Computed values

Compound; Symmetry; Case; Theory; Remark; Cell volume per atom [Å^3/atom]; experiment
thallium bismuth sulfide; No. 166; at a pressure of 4 GPa; r2SCAN meta-GGA; -; 25.4; TlBiS2 (R-3m) at ambient pressure: volume = 26.59 Å³/atom (295 K, diffraction)
Cd3S2Se; P-3m1; -; DFT-LDA; -; 20.0; -
IrCo3; No. 36; -; DFT (PBE); -; 12.0; -
MnCl2; C2/m; -; vdW-DF-cx; -; 22.3; -
TiPtSi2; No. 31; (001) biaxial strain, ε = -0.75%; DFT (PBE); -; 14.5; -
LiSbSe2; No. 166; -; DFT (PBEsol); -; 22.4; -
V2CrN3; No. 71; -; DFT (PBE); doubtful; 8.8; -
Ga3AlO6; No. 8; at a pressure of 8 GPa; DFT (PBE); -; 10.2; -